Formula; Space group; System; Theory; Remark; Result; experimental value
(001)-oriented cubic RbBH4 surface; No. 216; 7.0 Å thin film; PBE; -; electron affinity (EA) 1.00 eV; -
Ca4Cl5F3; No. 215; -; PBEsol; doubtful: the cell and its end members may not have kept one structure; ΔH_mix relative to CaF2 (Fm-3m) and CaCl2 (Fm-3m) 177.7 meV/atom; -
zinc-blende AlP; F-43m; Te substituting for P, 1 in 16; PBE; doubtful; "net spin magnetization integrated over the cell 0.110 μB; largest local spin magnetic moment μ_spin 0.002 μB"; -
MgZnSi2N4; No. 10; -; PBEsol; doubtful: it includes the strain energy of another functional's geometry; ΔH_mix relative to ZnSiN2 (R-3m) and MgSiN2 (R-3m) -9.830 meV/atom; -
(010)-oriented LaSbO4 surface; No. 60; 6.5 Å thin film; PBEsol; -; ionization potential 5.46 eV; -
(110)-oriented RbKCl2 surface; No. 123; 6.3 Å thin film; LDA; -; "mean nearest-neighbour distance 3.048 Å; distance between the top and bottom atomic planes of the slab 3.216 Å; shortest interatomic contact 2.981 Å"; -
C14 Laves phase TiFe2; -; Mo_Fe defect (site 2 of 2), 4.17% Mo substitution; PBE; -; "spin polarization around the Fermi energy -9.05 %; net spin magnetization integrated over the cell 28.64 μB; largest local spin magnetic moment μ_spin 1.649 μB"; -
Cu3Se2; P-421m; (100) surface, 6.2 Å film; PBEsol; -; "mean nearest-neighbour distance 2.328 Å; distance between the top and bottom atomic planes of the slab 5.964 Å; shortest interatomic contact 2.307 Å"; -
Si2CGe; R3m; (11-20) surface, 10.0 Å film; PBE+rVV10L; doubtful: it includes the strain energy of another functional's geometry; specific surface energy 0.50 J m-2; -
K2Te; Fm-3m; (111) surface, 4.8 Å film; rSCAN; -; ionization potential 3.58 eV; -
cuprostibite (Cu2Sb); -; Ga_Sb defect, on 1 of 8 sublattice sites; r2SCAN+SOC; -; DOS within ~0.4 eV of EF 0.303 states/eV per atom; -
TaNbSe8; No. 89; -; PET-MAD-S 1.6 (machine-learned potential); -; "polycrystalline shear modulus in the Voigt-Reuss-Hill approximation 35.72 GPa; isotropic Young's modulus in the Voigt–Reuss–Hill (VRH) scheme 84.17 GPa; largest normal-mode wavenumber at the simulation cell's Brillouin-zone center 233.3 1/cm; ΔH_mix relative to TaSe4 (P4/mcc) and NbSe4 (P4/mcc) -0.956 meV/atom; Poisson's ratio νH in the Hill approximation 0.178; speed of sound (longitudinal, polycrystalline) 3.736 km/s"; -
Ga5PAs4; No. 160; -; PET-MAD-S 1.6 (machine-learned potential); -; "polycrystalline shear modulus in the Voigt-Reuss-Hill approximation 41.98 GPa; isotropic Young's modulus in the Voigt–Reuss–Hill (VRH) scheme 103.8 GPa; C11 129.3 GPa; C12 37.75 GPa; C13 29.54 GPa; C33 137.9 GPa"; -
Ni2CuAl3; P4mm; Ga substituting for Ni (next to 9 Al, 1 Cu and 4 Ni), 1 in 8; LDA; -; DOS within ~0.4 eV of EF 0.321 states/eV per atom; -
Ge4Si; No. 12; As_Ge defect (site 4 of 4), on 1 of 24 sublattice sites; rSCAN; doubtful: it includes the strain energy of another functional's geometry; substitution energy E_sub 0.66 eV; -
(010)-oriented SnSi3 surface; No. 42; H-passivated thin film, t = 4.8 Å; PBEsol; -; E_surf with the bulk solid and H2 molecules as reference states 0.307 J m-2; -
RhAl; -; (110) film, about 8 Å thick, with Fe for the outermost Al; PBE; -; magnetization M 0.96 μ_B/atom; -
beta-H2CdO2; -; 2D sheet, 1L nanosheet; LDA; -; ionization potential 4.48 eV; -
SnSi3CGe3; No. 160; V_Ge (q = 0) defect (site 1 of 3), supercell of 32 atoms; optB88-vdW; -; DOS within ~0.4 eV of EF 0.190 states/eV per atom; -
Mg4SnGeSi2N8; No. 1; -; LDA; -; electron effective mass 0.31 m0; -
(001)-oriented orthorhombic perovskite MgGeO3 surface; -; 7.4 Å thin film; WC; -; theoretical band gap 1.87 eV; bulk MgGeO3 (Pbca): optical gap = 5.68 eV (polycrystal, 295 K, diffuse reflectance)
PtS2; No. 164; 2D sheet, 3-layer slab; r2SCAN; -; ionization potential 5.62 eV; -
HfSnTe4; -; 2D sheet; LDA; -; "unit-cell edge length a 3.867 Å; cell length b 7.063 Å; mean nearest-neighbour distance 2.851 Å; thickness t measured between outermost atomic centres 3.512 Å; average distance from Hf to its 6 nearest neighbors 2.838 Å"; -
Ta2NbN3; No. 26; V_Nb (q = 0) defect, 24-site supercell, all Δμ = 0 relative to the elemental phases; optB88-vdW; doubtful: it includes the strain energy of another functional's geometry; formation energy 4.23 eV; -
InGaSe2; P3m1; sheet, 2 layers; HSE06@PBE; -; ionization potential 6.01 eV; -
(001)-oriented Fe4Co surface; No. 139; 7.1 Å thin film; AM05; -; magnetization M 2.57 μ_B/atom; -
Fe2CoRh; Fm-3m; -; LDA; -; magnetization M 2.09 μ_B/atom; -
half-Heusler TiPtGe; F-43m; Ir substituting for Pt, 1 in 8; PBE; doubtful; "net spin magnetization integrated over the cell 0.354 μB; largest local spin magnetic moment μ_spin 0.040 μB"; -
(010)-oriented YScN2 surface; No. 12; 5.0 Å thin film; PBEsol; -; "mean nearest-neighbour distance 2.153 Å; distance between the top and bottom atomic planes of the slab 3.266 Å; shortest interatomic contact 2.030 Å"; -
Ti2GeO6; No. 5; -; PBEsol; -; "density ρ 2.920 g/cm³; mean nearest-neighbour distance 1.781 Å; cell length b 5.618 Å; cell angle beta (conventional cell) 93.78 deg; average distance from Ti to its 4 nearest neighbors 1.812 Å"; -
TaNb; No. 221; -; PBEsol; -; "DOS within ~0.4 eV of EF 1.322 states/eV per atom; mixing enthalpy (reference states: Nb and Ta, both in space group Im-3m) -3.078 meV/atom; polycrystalline shear modulus in the Voigt-Reuss-Hill approximation 52.06 GPa; isotropic Young's modulus in the Voigt–Reuss–Hill (VRH) scheme 143.2 GPa"; -
CuIn2O4; No. 227; In_i (q = 0) defect, supercell of 28 atoms; PBE; doubtful; "DOS within ~0.4 eV of EF 0.204 states/eV per atom; spin polarization around the Fermi energy -67.05 %"; -